First-principles data

niobium monoarsenide (No. 187) / r2SCAN / density of states within about 0.2 eV of the Fermi level: 0.181 states/eV per atom / mean Fermi velocity: 3.691 10⁵ m/s / Drude plasma energy (mean over directions): 1.970 eV / Drude plasma energy (in the basal plane): 1.699 eV / Drude plasma energy (along c): 2.422 eV / resistivity times mean free path, ρλ (mean over directions): 52.63 10⁻¹⁶ Ω m²
CaCl₆LaNa (No. 143) / PET-MAD-S 1.6 (machine-learned potential) / volume: 23.8 Å³ per atom
InLiNiRh (No. 216) / MS-B86bl / formation energy: -0.21 eV per atom
HfP₂Ru₂ (No. 139) / r2SCAN (remark: without LO-TO splitting) / highest zone-center phonon: 549 cm⁻¹
tetragonal YC2 (I4/mmm), -1% biaxial strain in the (001) plane / HISS / computed band gap: 0.00 eV; vs measured: unstrained YC2 (CaC2 type (C11a), body-centred tetragonal, I4/mmm): band gap = 0 eV (a metal, no gap)
GeH₆Na₂O₆ (No. 148) / r²SCAN0 / computed band gap: 7.37 eV
CV₂ (No. 164), ε_[0001] = +2%, uniaxial / PBEsol / lowest optical phonon at the zone centre (negative if imaginary): 224.7 cm⁻¹
AsBr₂Cd₄Sb (No. 82) / v2-sregTM / hole mass (harmonic mean over directions): 0.896 m_e
Pb₂SSe (No. 141), P = 2 GPa / PET-MAD-S 1.6 (machine-learned potential) / volume: 27.2 Å³ per atom
Al2GaB2P5 (Cm), +3% uniaxial strain along [010] / HSE06 / lattice constant a: 19.00 Å / lattice constant b: 3.668 Å / lattice constant c: 5.014 Å / density: 2.958 g/cm³ / mean distance to the nearest neighbour: 2.121 Å / shortest distance from Ga to its first shell of neighbours: 2.320 Å
zirconium trialuminide (No. 221), P = 12 GPa / r2SCAN / volume: 15.6 Å³ per atom; vs measured: ZrAl3 (I4/mmm) at ambient pressure: volume = 17.28 Å³/atom (diffraction)
SrCaO2 (R-3m), -4.5% biaxial strain in the (11-20) plane / AM05 / energy relative to the unstrained cell: 44.62 meV/atom / mean in-plane stress, positive in tension: -10.93 GPa
Sn₃Tl₇ (No. 12) / SevenNet-0 (machine-learned potential) (remark: doubtful: it relaxed to a cell whose proportions differ from the given one's by over 8%) / volume: 30.8 Å³ per atom
BiIrTi₆ (No. 200) / HSE06 / volume: 16.8 Å³ per atom
F₄InKTl₂ (No. 6) / HSE06 / computed band gap: 2.79 eV
In₅P₄Sb (No. 82) / r2SCAN / volume: 27.4 Å³ per atom
BaSrPb4Te6 (C2/m) / PBEsol (remark: doubtful) / mean electronic relative permittivity: 15.74 / long-wavelength refractive index (mean over directions): 3.967
In4O4I3Br (Cm) / r²SCAN+D3(BJ) / volume: 23.1 Å³ per atom
Sr2CdH6 (Fm-3m), on the lattice of Ba2CdH6 / TM / computed smallest direct gap: 1.383 eV
F₆NaRhSr (No. 149) / PBEsol / formation energy: -2.63 eV per atom
CSi₃ (No. 8) / HISS / computed band gap: 0.00 eV
AlN₄Y₃ (No. 160), fixed In₃AlN₄ cell / HSE06 / computed smallest direct gap: 3.514 eV
LiScTe2 (R-3m) / rSCAN (remark: doubtful: it includes the strain energy of another functional's geometry) / formation energy: -1.38 eV per atom
molybdenum monocarbide (No. 63) / HSE06 / density of states within about 0.2 eV of the Fermi level: 0.382 states/eV per atom / mean Fermi velocity: 7.338 10⁵ m/s
Al2CO (I-42d) / SCAN+rVV10 / volume: 11.1 Å³ per atom
Cu2ZnSiS2Se2 (Fmm2), at 6 GPa / HSE06 (remark: without LO-TO splitting) / highest zone-center phonon: 511 cm⁻¹
nickel thiogallate (No. 12), ε_[010] = -4.5%, uniaxial / rVV10 / highest zone-centre vibration of the computed cell: 402.8 cm⁻¹ / largest spin moment on one atom: 1.167 μB / energy relative to the unstrained cell: 14.56 meV/atom / uniaxial stress, positive in tension: -5.216 GPa
Ge₃Si (No. 156), (0001)-plane biaxial strain: +1% / HSE06 / computed smallest direct gap: 0.428 eV
In₃Pd₂ (No. 164), ε_[0001] = -1.2%, uniaxial / optB88-vdW / density of states within about 0.2 eV of the Fermi level: 0.328 states/eV per atom / energy relative to the unstrained cell: 1.003 meV/atom / uniaxial stress, positive in tension: -1.290 GPa
AsIn₅P₄ (No. 160) / HSE06 / computed band gap: 1.05 eV
MoW₃ (No. 71), (010)-plane biaxial strain: +1% / PBEsol (remark: without LO-TO splitting) / highest zone-center phonon: 246 cm⁻¹
Ca4PAsBr2 (P2/m) / r2SCAN / lattice constant a: 7.392 Å / lattice constant b: 4.267 Å / lattice constant c: 7.452 Å / density: 3.189 g/cm³ / mean distance to the nearest neighbour: 2.937 Å / β of the conventional cell: 109.3 °